Simulation summary

Formula	Space group	System	Functional	Result	measured
SnHfS4	P-3m1	-	AM05	average electron effective mass 0.44 m0	-
wurtzite indium monophosphide	P63mc	-	PBEsol	Hill shear modulus 31.96 GPa; modulus of elasticity (Hill average) 82.66 GPa; C11 113.0 GPa; C12 49.00 GPa; C13 36.43 GPa	InP (F-43m): shear modulus 34.3 GPa (isotropic average of measured elastic constants), Young's modulus 89 GPa
rock-salt CaS	Fm-3m	-	GW (G0W0 from PBE)	theoretical minimum direct band gap 5.030 eV	smallest direct gap 5.34 eV (NaCl type, single crystal, 2 K, direct gap at X point)
IrPdCo2Ge4	Pm	-	PET-OMat-S (machine-learned potential)	cell volume per atom 14.9 A^3/atom	-
YIn4N5	I4/mmm	-	PBEsol	cell volume per atom 13.0 A^3/atom	-
plumbous oxide (PbO)	-	two-dimensional crystal	LDA	theoretical minimum direct band gap 2.643 eV	-
HfSnO4	I41/a	-	HSE06@PBE	theoretical band gap 4.54 eV	-
WTiSi2	Pmc21	uniaxially strained by +1% along [001]	PBE	D(E) averaged from about 0.2 eV below to about 0.2 eV above EF 0.711 states/eV per atom	-